Calculated properties

HfPtCuIn (space group P4₂/mmc, no. 131); DFT-PBEsol; volume 17 Å³/atom
lanthanum titanium trioxide (space group Imma, no. 74); MACE-MPA-0 (machine-learned potential); volume 12 Å³/atom [experiment: LaTiO3 (Pm-3m): volume 12.05 Å³/atom (diffraction)]